DFT results

r2SCAN+U run on BaAgCuF6 (C2) finished: volume = 16 A^3/atom
r2SCAN run on Sr2CeOsO6 (P21/c) finished: volume = 14 A^3/atom
r2SCAN+rVV10 run on BaSr5S6 (C2/m) finished: volume = 28 A^3/atom
r2SCAN+rVV10 run on SrBr2·2H2O (C2/m) finished: volume = 18 A^3/atom
r2SCAN run on KLi2SrH5 (P4/mmm) finished: volume = 14 A^3/atom
r2SCAN run on Ca3ScSn12 (P4/mmm) finished: volume = 26 A^3/atom
r2SCAN run on Sc2Ni2Rh4B (I4/mmm) finished: volume = 13 A^3/atom
r2SCAN run on BaCa2MgAg4 (R-3m) finished: volume = 27 A^3/atom
r2SCAN run on CrMnP2 (Pmc21) finished: volume = 14 A^3/atom
r2SCAN run on Cu8AuSe6 (R-3) finished: volume = 18 A^3/atom
r2SCAN run on Ca2MnRh4Sb3 (P-4m2) finished: volume = 20 A^3/atom
r2SCAN run on Ba12Au6Al (Im-3) finished: volume = 41 A^3/atom
r2SCAN+U run on LaMoO4 (C2/c) finished: volume = 14 A^3/atom
r2SCAN+rVV10 run on UNCl (C2/m) finished: volume = 20 A^3/atom; vs lab value: UNCl (P4/nmm): volume 17.97 Å³/atom (diffraction)
r2SCAN run on Ca2TiIr4Ge3 (P-4m2) finished: volume = 18 A^3/atom
r2SCAN+rVV10 run on Ga2Sn3Br8 (C2/m) finished: volume = 34 A^3/atom
r2SCAN+rVV10 run on Br (Cmce) finished: volume = 30 A^3/atom; vs lab value: volume 32.25 Å³/atom (80 K, diffraction)
r2SCAN+rVV10 run on LiAlP2Se6 (C2) finished: volume = 23 A^3/atom
r2SCAN run on La3Rh2In4 (P-6) finished: volume = 25 A^3/atom
r2SCAN+U run on MgTi2VO6 (R3) finished: volume = 10 A^3/atom
r2SCAN run on Ba2YbAg5S6 (C2/m) finished: volume = 23 A^3/atom
r2SCAN run on CaAl2SiN4 (Pmn21) finished: volume = 11 A^3/atom
r2SCAN+U run on Na3Ca2WO6 (C2/m) finished: volume = 13 A^3/atom
r2SCAN run on ScRuSn4 (I4/mcm) finished: volume = 22 A^3/atom